Computed values

Crystal; Symmetry; Functional; Result; experiment
In3BN2P2; #156; r2SCAN+D3(BJ); volume 16.9 Å³/atom; -
InGa2NSb2; #8; PET-MAD-S 1.6 (machine-learned potential); lowest optical phonon at the zone centre (negative if imaginary) 49.09 cm⁻¹; -
TiMo2AlN4; P3m1; HSE; density of states within about 0.2 eV of the Fermi level 0.319 states/eV per atom; -
Ti3O; #167; MACE-MPA-0 (machine-learned potential); volume 13.6 Å³/atom; Ti3O (P-31c): volume 13.72 Å³/atom (diffraction)